| Compound | Space group | Method | V/N [Å3/atom] | experiment |
|---|---|---|---|---|
| MgCd2ZnTe4 | I-4 | r²SCAN+D3(BJ) | 32.5 | - |
| MgO | F-43m | SCAN | 11.7 | MgO (Fm-3m): volume = 9.34 Å³/atom (diffraction) |
| In4Ga2PSb5 | P3m1 | DFT-PBEsol | 31.0 | - |
| CdMnTe2 | P-3m1 | PET-OMat-S (machine-learned potential) | 26.8 | - |
| rutile MoO2 | P42/mnm | SevenNet-l3i5 (machine-learned potential) | 12.2 | volume = 11.02 Å³/atom (diffraction) |
| Zn2SSe | P-4m2 | DFT-PBEsol | 20.7 | - |
| Sb4Se3Te3 | Cm | r²SCAN+D3(BJ) | 29.9 | - |
| chalcopyrite MgSiAs2 | I-42d | DFT-PBEsol | 23.4 | - |
| CuAg3SO | R3m | DFT-PBE | 20.6 | - |
| SiGe | Fm-3m | DFT-PBEsol | 17.3 | - |
| 2H-SnS2 | P-3m1 | PBE+D3(BJ) | 22.5 | - |
| Rb2NiF6 | Fm-3m | SevenNet-l3i5 (machine-learned potential) | 17.6 | volume = 16.83 Å³/atom (diffraction) |